First-principles data

[rSCAN] hcp Ru (space group P63/mmc), at 8 GPa: density of states within about 0.2 eV of the Fermi level = 0.763 states/eV per atom
[GW (G0W0@PBE)] HfSiC2 (space group P3m1), +0.75% shear strain between [1-100] and [0001]: computed band gap = 1.54 eV
[MACE-MPA-0 (machine-learned potential)] Cu₉EuMg₂ (space group P6₃/mmc, no. 194): energy of formation = -0.13 eV per atom
[PET-MAD-S 1.6 (machine-learned potential)] InGaAl2AsP2Sb (space group Pm): volume = 24.4 Å³ per atom
[DFT (PBEsol)] ClHNa₂ (space group R-3m, no. 166): bulk modulus = 23 GPa
[PET-OMat-S (machine-learned potential)] ClNRb₄ (space group C2/m, no. 12), ε_biax = -3.6% in the (001) plane (remark: doubtful: it relaxed to a cell whose proportions differ from the given one's by over 8%): volume = 49.9 Å³ per atom
[DFT (PBE)] VPtSe2Te2 (space group P3m1), on the lattice of TaPtSe2Te2: density of states within about 0.2 eV of the Fermi level = 0.529 states/eV per atom, spin polarisation near the Fermi level = 61.39 %, largest spin moment on one atom = 1.820 μB
[revPBE] cubic HfO₃Pb (space group Pm-3m, no. 221): computed band gap = 2.42 eV [measured: HfO3Pb (perovskite, Pbam): band gap = 3.4 eV (optical measurement)]
[DFT (r2SCAN)] AgCrSe₂ (space group R-3m, no. 166), in the NaCrSe₂ lattice: largest spin moment on one atom = 3.231 μB [measured: unstrained AgCrSe2 (R3m): ordered moment = 2.55 μB (for Cr, powder neutron diffraction)]
[DFT (PBEsol)] klockmannite CuSe (space group P6₃/mmc, no. 194), +2.4% biaxial (0001) strain at constant perpendicular cell length: density of states within about 0.4 eV of the Fermi level = 0.358 states/eV per atom
[DFT (PBEsol)] Ag₂BaTe₄Zr (space group Cmm2, no. 35) (remark: doubtful: it includes the strain energy of another functional's geometry): energy of formation = -0.67 eV per atom
[SevenNet-0 (machine-learned potential)] Hg₂MgSTe₂ (space group Imm2, no. 44): bulk modulus = 36 GPa
[DFT (PBE)] LiMg₂Zn (space group Fm-3m, no. 225), in the LiMg₂Hg lattice: mean distance to the nearest neighbour = 2.942 Å, mean distance from the Zn site to its 8 nearest neighbours = 2.942 Å
[DFT (PBE)] half-Heusler PdSnZr, ε_biax = +0.75% in the (111) plane: energy relative to the unstrained cell = 1.658 meV/atom, mean in-plane stress, positive in tension = 1.614 GPa
[DFT (PBE)] Mg₄N₈Si₂SnZr (space group P1, no. 1), in the Mg₄SnGeSi₂N₈ lattice: hole mass (harmonic mean over directions) = 2.117 m_e
[rVV10] alpha-B₂Mo (remark: doubtful: it includes the strain energy of another functional's geometry): energy relative to the P63/mmc structure = 154.0 meV/atom
[DFT (PBEsol)] smithsonite (CO₃Zn) (space group R-3c, no. 167), +1.6% biaxial (0001) strain at constant perpendicular cell length: lowest optical phonon at the zone centre (negative if imaginary) = 138.5 cm⁻¹, mean electronic relative permittivity = 3.512, long-wavelength refractive index (mean over directions) = 1.874, birefringence (extraordinary less ordinary index) = -0.264 [measured: unstrained CO3Zn (R-3c): refractive index = 1.7; unstrained CO3Zn (smithsonite, R-3c): size of the birefringence = 0.228 (at 589 nm)]
[HSE06@PBE] SnGeSe2 (space group Pmc21), +2% uniaxial strain along [100]: computed band gap = 1.03 eV
[DFT (PBEsol)] rutile SnO2 (space group P42/mnm), -1% uniaxial strain along [001] (remark: without LO-TO splitting): top optical phonon = 736 cm⁻¹ [measured: unstrained SnO2 (rutile, P42/mnm): highest zone-centre phonon = 779.2 cm⁻¹ (powder, Raman)]
[GW (G0W0@PBE)] InGaO3 (space group R-3), at 8 GPa: computed smallest direct gap = 3.701 eV [measured: InGaO3 (β-Ga2O3 type, C2/m) at ambient pressure: band gap = 3.3 eV (approximate)]
[optB88-vdW] AgAuS (space group Cmcm, no. 63) (remark: doubtful: it relaxed to a cell whose proportions differ from the given one's by over 8%): hole mass (harmonic mean over directions) = 0.451 m_e, shear modulus (Hill average) = 10.37 GPa, Young's modulus (Hill average) = 29.28 GPa, Poisson's ratio (Hill average) = 0.411, longitudinal speed of sound in a polycrystal = 2.705 km/s
[MACE-MPA-0 (machine-learned potential)] GeNiPdSi (space group Pm, no. 6): lowest optical phonon at the zone centre (negative if imaginary) = 87.09 cm⁻¹
[r2SCAN+D3(BJ)] InGaSSe (space group P3m1): computed smallest direct gap = 1.161 eV
[PBE+D3(BJ)] ordered AlTe₀.₅Se₀.₅ (space group R3m, no. 160) (remark: without LO-TO splitting): top optical phonon = 447 cm⁻¹